First-principles data

At the DFT (PBEsol) level, AlAcLi2Te2SeS (Cm, monoclinic) shows a hole mass (harmonic mean over directions) of 0.581 m_e, a shear modulus (Hill average) of 21.39 GPa, a Young's modulus (Hill average) of 54.70 GPa, a highest zone-centre vibration of the computed cell of 424.6 cm⁻¹, an energy of mixing from Li2AcAlSe3S and Li2AcAlTe3S in the Cm structure of -0.486 meV/atom and a Poisson's ratio (Hill average) of 0.279.

At the DFT (PBEsol) level, tetragonal SrAg$_2$Se$_2$ (I4/mmm, No. 139) shows a bulk modulus of 61 GPa.

At the DFT (r2SCAN) level, orthorhombic Si$_2$CSn (Fmm2, No. 42) shows a longest distance from Si to its first shell of neighbours of 1.918 Å.

At the hybrid DFT (HSE06) level, Ag4AsCuGa (P4/mmm) (remark: doubtful: it relaxed to a cell whose proportions differ from the given one's by over 8%) shows a lowest optical phonon at the zone centre (negative if imaginary) of 29.26 cm⁻¹.

According to mBEEF, MgLa2SiO6 (I4/m) (+1.2% biaxial strain in the (001) plane) has an energy relative to the unstrained cell of 2.837 meV/atom and a mean in-plane stress, positive in tension of 3.716 GPa.

According to DFT (r2SCAN), BeCd4S5 (I-4) has a volume of 23 Å³ per atom.

At the PET-MAD-S 1.6 (machine-learned potential) level, wurtzite GaP (P6$_3$mc, No. 186) (-0.8% uniaxial strain along [11-20]) shows a volume of 20 Å³ per atom. As measured, unstrained GaP (F-43m) has a volume of 20.24 Å³/atom (diffraction).

At the MACE-MPA-0 (machine-learned potential) level, triclinic SrB$_2$ZrS$_3$O$_3$ (P1, No. 1) shows an energy of formation of -2.0 eV per atom.

According to hybrid DFT (HSE06), tetragonal Pd$_4$Ni (I4/mmm, No. 139) (+2% uniaxial strain along [110], other dimensions held) has a density of states within about 0.2 eV of the Fermi level of 0.487 states/eV per atom, a spin polarisation near the Fermi level of -60.43 %, a largest spin moment on one atom of 1.385 μB, an energy relative to the unstrained cell of 3.550 meV/atom and a uniaxial stress, positive in tension of 3.859 GPa.

At the DFT (r2SCAN) level, L10 NiPt (P4/mmm) shows a density of states within about 0.4 eV of the Fermi level of 1.037 states/eV per atom, a spin polarisation near the Fermi level of -59.45 % and a largest spin moment on one atom of 0.933 μB. When Ni0.5Pt0.5 (alloy, Fm-3m) is measured, the ordered moment is 0.28 μB (for Ni, magnetic diffuse neutron scattering).

At the MS-PBEl level, cubic FeOsRhGe (F-43m, No. 216) shows an energy of formation of -0.1 eV per atom.

According to DFT (r2SCAN), InAlAsBi (P-4m2) (on the lattice of InAlAsSb) has a mean distance to the nearest neighbour of 2.596 Å and a mean distance from the Bi site to its 4 nearest neighbours of 2.747 Å.